1. NbYO$_{4}$(100) [P2$_{1}$], film thickness 5.2 Å: r2SCAN (remark: doubtful: it includes the strain energy of another functional's geometry) E$_{surf}$ 1.02 J/m2
2. YKS$_{2}$(11$\bar{2}$0) [R$\bar{3}$m], film thickness 6.1 Å: HSE06@PBE ionization potential 4.96 eV
3. InBP$_{2}$(11$\bar{2}$0) [P3m1], film thickness 3.7 Å: PBE E$_{surf}$ 0.05 J/m2
4. Nb$_{2}$CN [Pmm2], point defect H$_\text{i}^{0}$, pure-element reservoirs, 32-atom supercell: PBE energy of formation 0.09 eV
5. hcp Fe(0001), film thickness 7.7 Å: PBEsol (remark: doubtful) theoretical band-gap energy 0.00 eV; vs measured: bulk Fe (Im-3m): band gap 0 eV (a metal, no gap)
6. ordered SnS$_{1.5}$Se$_{0.5}$ [P2$_{1}$/m]: r2SCAN+D3(BJ) mean spacing of neighbouring layers 6.055 angstrom
7. scheelite-type HfSiO$_{4}$ [I4$_{1}$/a]: PBEsol lattice constant a 4.720 angstrom, lattice parameter c 10.41 angstrom, ρ 7.749 g/cm3, ⟨d$_{NN}$⟩ 1.736 angstrom, mean separation ⟨d⟩ between silicon and its 4 closest neighbors 1.658 angstrom; vs measured: a = 4.719, c = 10.433 Å (scheelite type), density 7.76 g/cm³ (scheelite type)
8. Li3PS2Se2 [Fmm2]: PBE lattice constant a 8.160 angstrom, cell length b 8.188 angstrom, lattice parameter c 10.34 angstrom
9. half-Heusler NiMnAs(110), film thickness 4.0 Å: r2SCAN density of states within about 0.2 eV of the Fermi energy 0.662 states/eV per atom, spin polarisation in the vicinity of the Fermi level 11.88 %, maximum spin magnetic moment on a single atom 4.127 μB
10. ordered Hf$_{0.5}$Ti$_{0.5}$O$_{2}$ [Pc]: PBEsol mean separation ⟨d⟩ between hafnium and its 7 closest neighbors 2.133 angstrom
11. Tl$_{2}$O [R$\bar{3}$m], freestanding sheet, 1L: PBE+D3(BJ) electron band mass 0.13 m₀
12. PbSnSi$_{6}$ [R3m], point defect V$_\text{Pb}^{0}$, pure-element reservoirs, 32-atom supercell: MACE-MPA-0 (machine-learned potential) energy of formation 0.41 eV
13. Bi$_{2}$Te$_{3}$ [R$\bar{3}$m], freestanding sheet, 1L: PBE+D3(BJ) formation energy from the elements -0.14 eV per atom
14. wurtzite GaP, point defect V$_\text{P}^{0}$, in-plane strain: -1.5% biaxial, plane: (0001), cell size: 36 atoms, μ_P at the P-rich limit: LDA (remark: doubtful: it includes the strain energy of another functional's geometry) energy of formation 3.50 eV
15. Ca$_{2}$N [R$\bar{3}$m]: PBEsol cell volume per atom 23.2 Å3/atom; vs measured: volume 24.02 Å³/atom (298 K, diffraction)
16. PtSnHf$_{2}$S$_{8}$ [P2/m], point defect As$_\text{S}$ (site 1 of 4), doped with 12.5% arsenic: PBE+D3(BJ) lattice constant a 6.288 angstrom, cell length b 3.583 angstrom, lattice parameter c 10.85 angstrom, average distance from the impurity site to the 3 nearest atoms 2.723 angstrom, volume change per atom -2.927 %
17. Sn$_{3}$Ge$_{2}$Si [P3m1]: PBEsol bulk modulus B$_{0}$ 53 GPa
18. SnAlSr [P6$_{3}$/mmc]: r2SCAN theoretical band-gap energy 0.00 eV
19. ZnGeN$_{2}$(11$\bar{2}$0) [R3m], film thickness 4.8 Å: LDA theoretical band-gap energy 0.49 eV; vs measured: bulk ZnGeN2 (Pna21): band gap 3.2 eV
20. GaAlSbBi [P3m1], Zn substituting for Ga, under +0.75% of biaxial strain in the (0001) plane (on the ordered crystal's own axes), 1 in 9: PBE lattice constant a 4.494 angstrom, lattice parameter c 7.333 angstrom, average distance from the impurity site to the 4 nearest atoms 2.713 angstrom, volume change per atom -0.044 %
21. PbZrSrBaO$_{6}$ [P4$_{2}$/mmc]: PBEsol cell volume per atom 14.8 Å3/atom
22. Zn$_{3}$CdMg$_{2}$S$_{6}$ [P3m1], point defect Mg$_\text{Zn}^{0}$ (site 1 of 3), pure-element reservoirs, 36-atom supercell: PET-OMat-S (machine-learned potential) energy of formation -1.25 eV
23. Cu$_{2}$TiMg [P4/mmm]: PET-OMat-S (machine-learned potential) c$_{44}$ 53.91 GPa
24. In$_{2}$ScY$_{3}$N$_{6}$ [Pmmm]: MACE-MPA-0 (machine-learned potential) Hill-averaged shear modulus G$_{H}$ 103.2 GPa, Hill-averaged Young's modulus 253.2 GPa, maximum zone-centre vibrational frequency of the computational cell 539.1 cm-1, formation energy referenced to the Pmmm phases of Sc$_{2}$InN$_{3}$ and Y$_{2}$InN$_{3}$ 24.81 meV per atom, VRH Poisson's ratio 0.228, polycrystalline longitudinal elastic wave velocity v$_{l}$ 6.814 km s⁻¹
25. Ti$_{2}$Zr(10$\bar{1}$0) [P6/mmm], film thickness 4.0 Å: EAM (force field) E$_{surf}$ 1.49 J/m2
26. Al$_{3}$PAs$_{2}$ [Cm], point defect V$_\text{Al}^{0}$ (site 4 of 6), pure-element reservoirs, 36-atom supercell: PBE+D3 (remark: doubtful: it includes the strain energy of another functional's geometry) energy of formation 4.41 eV
27. Co3Ni2Cu [P-3m1]: EAM (force field) bulk modulus B$_{0}$ 166 GPa
28. AlVC2 [P3m1], (11-20) surface, 5.1 Å film: rev-vdW-DF2 (remark: doubtful: it includes the strain energy of another functional's geometry) E$_{surf}$ 2.08 J/m2
29. MoHfN$_{2}$(11$\bar{2}$0) [P$\bar{6}$m2], film thickness 6.0 Å: PBEsol E$_{surf}$ 1.89 J/m2
30. Ge2SiN4 [P21/m], (010) surface, 4.6 Å film: PBE E$_{surf}$ 2.23 J/m2
31. ZnIn2S4, neutral In vacancy (4-fold site) in a sheet, 28-atom cell: r2SCAN+D3(BJ) (remark: doubtful) vacuum work function 7.02 eV
32. L12 Fe$_{3}$Pt(111) [Pm$\bar{3}$m], film thickness 4.3 Å: PBEsol vacuum work function 4.80 eV